DFT results

[DFT (PBEsol)] Sr2Pd2TeSeO12 (space group C2, #5): enthalpy of formation = -1.37 eV/atom
[DFT (PBEsol)] SrGeF (space group R-3m, #166), +6.75% shear strain between [1-100] and [11-20]: effective mass of electrons = 0.07 mₑ
[DFT (PBEsol)] ordered ZrTe0.5Se0.5 (space group Pmc2_1, #26): calculated energy gap = 0.00 eV
[B3PW91] cubic inverse perovskite Sr3SiO: average volume per atom = 25.7 Å³/atom [experiment: Sr3SiO (Pnma): volume 25.54 Å³/atom (diffraction)]